First-principles data

hybrid DFT (HSE06) run on K6NaGeO3(PO4)S (space group P21) finished: magnetization M = 0.00 μB per atom
r2SCAN+U run on K3CuO2 (space group P42/mnm) finished: magnetization M = 0.00 μB per atom
DFT (r2SCAN) run on Ca2BN2Cl (space group R-3m) finished: magnetization M = 0.00 μB per atom
r2SCAN+rVV10 run on Au3TaTe4 (space group P-43m) finished: magnetization M = 0.00 μB per atom
DFT (r2SCAN) run on ScMgB4 (space group Cmmm) finished: magnetization M = 0.00 μB per atom
r2SCAN+U+rVV10 run on Pb2MgMnS2Br4 (space group P21/c) finished: magnetization M = 0.00 μB per atom
DFT (r2SCAN) run on Ti8ON4 (space group P-4m2) finished: magnetization M = 0.00 μB per atom
DFT (r2SCAN) run on Nb3W (space group Cmmm) finished: magnetization M = 0.00 μB per atom
DFT (r2SCAN) run on SrBiFeTiO6 (space group Pc) finished: magnetization M = 0.00 μB per atom
r2SCAN+U run on VOF (vanadium(III) oxyfluoride) (space group I4/m) finished: magnetization M = 0.67 μB per atom
DFT (r2SCAN) run on Ga2GeO5 (space group Pnma) finished: magnetization M = 0.00 μB per atom
r2SCAN+rVV10 run on Ag2CuSbTe4 (space group I-42m) finished: magnetization M = 0.00 μB per atom
DFT (r2SCAN) run on Sn2Ta2O9 (space group C2/c) finished: magnetization M = 0.00 μB per atom
DFT (r2SCAN) run on antiperovskite Sc3AlC (space group Pm-3m) finished: magnetization M = 0.00 μB per atom
DFT (r2SCAN) run on Cu2ZnTiTe4 (space group P-42m) finished: magnetization M = 0.00 μB per atom
DFT (r2SCAN) run on Mo6ReIr (space group Pm-3) finished: magnetization M = 0.00 μB per atom
DFT (r2SCAN) run on W5O12F2 (space group Cmmm) (remark: the magnetic order is undecided) finished: magnetization M = 0.11 μB per atom
DFT (r2SCAN) run on B1 yttrium mononitride finished: magnetization M = 0.00 μB per atom
hybrid DFT (HSE06) run on AgInGa2As2S2 (space group Pmm2) finished: magnetization M = 0.00 μB per atom
DFT (r2SCAN) run on NbAl4 (space group I4/m) finished: magnetization M = 0.00 μB per atom
DFT (r2SCAN) run on MnPtSi (space group F-43m) finished: magnetization M = 1.16 μB per atom; vs experimental value: MnPtSi (orthorhombic TiNiSi-type, Pnma): saturation moment per atom = 1 μB (in a saturating field, 2 K, pulsed-field magnetisation up to 600 kOe)
DFT (r2SCAN) run on RbMoBr4 (space group P21/c) finished: magnetization M = 0.00 μB per atom
DFT (r2SCAN) run on Li2ZrWN4 (space group Pc) finished: magnetization M = 0.00 μB per atom
DFT (r2SCAN) run on Sc5As3Te2 (space group R-3m) finished: magnetization M = 0.00 μB per atom
r2SCAN+rVV10 run on BaLaSn2O6 (space group R32) finished: magnetization M = 0.00 μB per atom
hybrid DFT (HSE06) run on CuAu-ordered GaAlAs2 (space group P-4m2) finished: magnetization M = 0.00 μB per atom
DFT-PBEsol run on LuMgHf2N4 (space group Imma) finished: magnetization M = 0.00 μB per atom
r2SCAN+rVV10 run on Li3MgBiSe (space group R3m) finished: magnetization M = 0.00 μB per atom
r2SCAN+U run on ScCr(BO3)2 (space group R-3) (remark: the magnetic order is undecided) finished: magnetization M = 0.30 μB per atom
r2SCAN+U run on AlTiB2O6 (space group C2/c) (remark: the magnetic order is undecided) finished: magnetization M = 0.10 μB per atom
DFT (r2SCAN) run on BiAsO (space group P21/m) finished: magnetization M = 0.00 μB per atom
optB86b-vdW run on SiS2F12 (space group R-3) finished: magnetization M = 0.00 μB per atom